Simulation summary

rock-salt NaF (space group Fm-3m)
functional: PET-MAD-S 1.6+D3(BJ) (machine-learned potential)
volume: 11.9 Å³/atom
observed: volume = 12.44 Å³/atom (303 K, diffraction)

In2Ga2P3Bi(010) surface (space group Cm), slab thickness = 6.1 Å
functional: PBEsol
calculated smallest direct gap: 0.426 eV